DFT results

Task: estimate the DFT-PBEsol result for the (0 1 0) surface plane of YSc2In2N5 (space group Immm, No. 71) (film thickness 9.3 Å).
Answer: mean distance to the nearest neighbour 2.253 Å, distance between the film's outermost nuclei 7.100 Å and shortest distance between two atoms 2.163 Å

Q: What does DFT-PBE give for the (1 1 0) surface plane of Y2PtZn (space group P4/mmm, No. 123) (film thickness 10.1 Å)?
A: The work function is 3.4 eV.

Task: estimate the PBE+D3(BJ) result for a two-dimensional crystal of 2H-SnS2 (3 monolayers).
Answer: electron affinity 5.2 eV
As measured, SnS2 (P-3m1) has an electron affinity of 4.24 eV.

Q: What does DFT-PBE give for CrNbO4 (space group I-4m2, No. 119)?
A: The lattice constant a is 3.913 Å, the lattice constant c is 9.570 Å, the density is 4.735 g/cm³, the mean distance to the nearest neighbour is 1.991 Å and the mean distance from Nb to its 6 nearest neighbours is 1.991 Å.

Task: estimate the DFT (r2SCAN) result for the neutral Al self-interstitial (Al_i) in GaAl2AsSb2 (space group P1, No. 1) (simulation box of 24 atoms).
Answer: calculated widest gap near the Fermi level 0.278 eV and calculated gap between filled and empty levels 0.000 eV

Task: estimate the PBE0@PBE result for MgZnO2 (space group I41/amd, No. 141).
Answer: calculated smallest direct gap 5.454 eV
Experimentally, MgZnO2 (alloy, P63mc) has a band gap of 4.5 eV (film).

Task: estimate the PBE+D3 result for the (1 1 0) surface plane of alpha-CuInSe2 (film thickness 8.3 Å) (remark: doubtful: it includes the strain energy of another functional's geometry).
Answer: surface energy 0.6 J/m²

Q: What does TPSS give for MoSSe (space group P-6m2, No. 187)?
A: The calculated widest gap near the Fermi level is 0.655 eV and the calculated gap between filled and empty levels is 0.655 eV.
As measured, MoSSe (Janus 1H monolayer, P3m1) has an optical gap of 1.75 eV (monolayer, 77 K, photoluminescence).

Task: estimate the rev-vdW-DF2 result for WMoSeTe3 (space group Pm, No. 6).
Answer: mean distance from Se to its 3 nearest neighbours 2.559 Å

Task: estimate the DFT-PBE result for Hf at a substitutional site (Hf_Ti) in fcc Ti (1 in every 27 substituted).
Answer: lattice constant a 4.124 Å, mean distance from the doped site to its 12 nearest neighbours 2.950 Å and change in volume per atom 1.150 %

Q: What does HSE06@PBE give for the (1 0 0) surface plane of SnGeO4 (space group Cmmm, No. 65) (film thickness 12.9 Å)?
A: The ionization energy is 9.3 eV.

Q: What does SevenNet-l3i5+D3(BJ) (machine-learned potential) give for a two-dimensional crystal of Hf2PS2Cl (space group Pm, No. 6) (2 monolayers)?
A: The cleavage energy is 0.4 J/m².

Task: estimate the DFT (r2SCAN) result for Mo3Al3SiGe2 (space group C2, No. 5).
Answer: density 6.819 g/cm³, mean distance to the nearest neighbour 2.591 Å, lattice constant a 4.791 Å, lattice constant b 8.296 Å, lattice constant c 6.643 Å and β of the conventional cell 90.22 °

Task: estimate the DFT-PBEsol result for the (0 1 0) surface plane of TiSiN2O (space group Cc, No. 9) (film thickness 11.6 Å).
Answer: surface energy 1.6 J/m²

Task: estimate the HSEsol result for the (11-20) surface of MgZnSSe (space group P3m1) (8.1 Å film).
Answer: ionization energy 6.8 eV

Task: estimate the DFT-PBEsol result for NaLiTaNbS6 (space group R3, No. 146).
Answer: formation energy -0.9 eV per atom

Q: What does Stillinger-Weber (force field) give for Zn2SeS (space group P-4m2, No. 115)?
A: The energy of mixing from ZnSe and ZnS in the F-43m structure is 10.14 meV/atom.

Task: estimate the revTPSS result for Cd3Hg2STe4 (space group Cm, No. 8) (remark: doubtful: it includes the strain energy of another functional's geometry).
Answer: formation energy -0.3 eV per atom

Q: What does DFT (LDA) give for the (11-20) surface plane of Y2ScAlO6 (space group R-3, No. 148) (film thickness 8.2 Å)?
A: The electron affinity is 2.8 eV.

Q: What does DFT (LDA) give for a neutral Al-on-Sc antisite (Al_Sc) in ScAlN2 (space group C2/m, No. 12) (biaxially strained by +1% in the (11-20) plane ({110} in cubic notation), cell of 36 atoms)?
A: The calculated widest gap near the Fermi level is 0.922 eV and the calculated gap between filled and empty levels is 0.922 eV.

Q: What does DFT-PBE give for In4AlPAs4 (space group R3m, No. 160)?
A: The lattice constant a is 4.278 Å, the lattice constant c is 52.44 Å, the density is 4.898 g/cm³, the mean distance to the nearest neighbour is 2.588 Å and the shortest distance between two atoms is 2.477 Å.

Task: estimate the DFT-PBEsol result for the (11-20) surface plane of GeSi3 (space group R3m, No. 160) (3.9 Å slab, dangling bonds saturated with H).
Answer: electron affinity 3.0 eV

Task: estimate the DFT (r2SCAN) result for the (1 0 0) surface plane of HfZrO4 (space group Cmmm, No. 65) (film thickness 13.7 Å).
Answer: surface energy 1.1 J/m²

Q: What does PET-OMat-S (machine-learned potential) give for Nb substituting for Zr in AuBe5-type ZrNi5 (space group F-43m) (1 in 4)?
A: The substitution energy is 0.8 eV.